Computed values

Task: estimate the GGA-PBEsol result for B8 AlAs (biaxial ε∥ = +1.2%, (0001) plane).
Answer: volume 18.3 Å³ per atom
Experimentally, unstrained AlAs (F-43m) has a volume of 22.67 Å³/atom (diffraction).

Q: What does PET-OMat-S (machine-learned potential) give for omega-phase Nb?
A: The volume is 18.7 Å³ per atom.
Experimentally, Nb (Im-3m) has a volume of 18.56 Å³/atom (diffraction).

Q: What does r²SCAN give for GaB2N3 (space group P3m1)?
A: The volume is 7.6 Å³ per atom.

Q: What does LDA give for Mg2PbSnSe4 (space group Pmm2)?
A: The volume is 23.5 Å³ per atom.

Q: What does GGA-PBEsol give for CaMg5P4 (space group P-3m1) (biaxial ε∥ = +2.4%, (0001) plane)?
A: The volume is 20.8 Å³ per atom.

Q: What does GGA-PBEsol give for LaInTe2 (space group Amm2)?
A: The volume is 30.0 Å³ per atom.

Task: estimate the GGA-PBEsol result for PtPN (space group P213).
Answer: volume 12.1 Å³ per atom

Q: What does rVV10 give for AsS (space group C2/m)?
A: The volume is 24.3 Å³ per atom.
In experiments on AsS (P21/c), the volume is 24.99 Å³/atom (293 K, diffraction).

Q: What does r²SCAN give for SrMgO2 (space group P4/mmm)?
A: The volume is 14.0 Å³ per atom.

Q: What does PET-OMAD-S (machine-learned potential) give for BeHgZnS3 (space group Imm2)?
A: The volume is 19.1 Å³ per atom.

Q: What does r²SCAN give for ordered Cd0.25Hg0.75S0.75Te0.25 (space group Pmn21)?
A: The volume is 28.0 Å³ per atom.

Task: estimate the r²SCAN result for BaCd2PtSi (space group I4mm).
Answer: volume 23.8 Å³ per atom

Task: estimate the r²SCAN result for Pt2Cu3 (space group R-3m) (biaxial ε∥ = +2.4%, (0001) plane).
Answer: volume 13.6 Å³ per atom

Task: estimate the MS-B86bl result for Zn3SeTe2 (space group Imm2).
Answer: volume 26.9 Å³ per atom

Task: estimate the GGA-PBEsol result for Zr3V2NbN6 (space group P3m1).
Answer: volume 10.4 Å³ per atom

Q: What does r²SCAN give for Hg3SSe2 (space group P3m1) (uniaxial strain ε = -2.4% along [11-20])?
A: The volume is 28.2 Å³ per atom.

Q: What does PET-OMAD-S (machine-learned potential) give for CuAl7 (space group P-1)?
A: The volume is 15.4 Å³ per atom.

Q: What does PET-OMAD-S (machine-learned potential) give for ordered Ga0.2Al0.8N (space group Imm2)?
A: The volume is 10.7 Å³ per atom.

Task: estimate the GGA-PBEsol result for ReFe4 (space group I4/mmm).
Answer: volume 11.7 Å³ per atom

Task: estimate the r²SCAN result for ordered Mo0.75W0.25O3 (space group Cm) (biaxial ε∥ = +1.2%, (001) plane).
Answer: volume 14.2 Å³ per atom

Task: estimate the r²SCAN result for Zr4Cu3PdAl4 (space group P2/m).
Answer: volume 16.5 Å³ per atom

Q: What does PET-OMat-S (machine-learned potential) give for ordered Sn0.25Si0.25Ge0.5 (space group Fmm2)?
A: The volume is 27.3 Å³ per atom.

Q: What does r²SCAN give for antiperovskite Ti3AlC?
A: The volume is 14.5 Å³ per atom.

Task: estimate the rev-vdW-DF2 result for SrMg3Cd2 (space group P6/mmm).
Answer: volume 25.9 Å³ per atom